Computed values

SnLiKN2 in P-4m2, #115 (+1% (100) biaxial strain) was studied in GW (G₀W₀@PBEsol), where its calculated energy band gap equals 1.21 eV.
Within PBEsol, AlF3 in Pm-3m, #221 (+1% (001) biaxial strain) is found to have a strain-induced change in total energy of 2.419 meV/atom and a mean biaxial stress (tension positive) of 3.236 GPa.
TiWHf2O8 in Cmm2, #35 (-2.4% strain applied along the [001] axis) was studied in PBEsol, where its lattice parameter a equals 6.721 Å, its lattice constant b equals 6.815 Å, its lattice constant c equals 6.039 Å, its mass density equals 8.604 g/cm³, its ⟨d_NN⟩ equals 1.990 Å and its minimum first-shell coordination distance d_min of Hf equals 2.038 Å.
Within PBEsol, zinc-blende SiGe in F-43m (-1.5% biaxial strain in the (001) plane) is found to have a calculated E_g (direct) of 1.763 eV.
Within LDA, a 2D slab of HfSSe is found to have a ⟨d_NN⟩ of 2.551 Å, a thickness between the outermost atoms of 2.997 Å, a lattice parameter a of 3.620 Å and an average nearest-neighbor distance at the 6-coordinate Hf site of 2.573 Å.
ZnMg2O3 in C2/m, #12 was studied in PBE, where its mean atomic volume equals 9.8 Å^3/atom.
Within HSE06@PBE, Ta2LiNaO6 in R3, #146 (-2% (10-10) biaxial strain) is found to have a calculated E_g (direct) of 5.223 eV.
Hf2ZrVO8 in Cmmm (-1.2% biaxial strain in the (001) plane) was studied in PBEsol+U, where its highest spin magnetic moment among all atomic sites equals 0.979 μ_B.
Within LDA, Al5Ni2 in I4/mmm, #139 (-1.2% strain applied along the [110] axis) (remark: doubtful) is found to have a strain-induced change in total energy of 0.698 meV/atom.
Within PBEsol, ZnMgO2 in P3m1, #156 (-2% (0001) biaxial strain) is found to have an orientationally averaged effective hole mass (harmonic average) of 0.843 m0, a strain-induced change in total energy of 6.502 meV/atom and a mean biaxial stress (tension positive) of -4.331 GPa.
Hf2BaCaO6 in P4/mmm, #123 was studied in r²SCAN (remark: doubtful), where its orientationally averaged effective hole mass (harmonic average) equals 1.257 m0.
MoWS2Se2 in Cm, #8 (-1% (100) biaxial strain) was studied in PBE0@PBE, where its calculated energy band gap equals 1.93 eV. When MoWS2Se2 (alloy, P63/mmc) is measured, the optical gap is 1.74 eV (nanostructure, UV-Vis absorbance).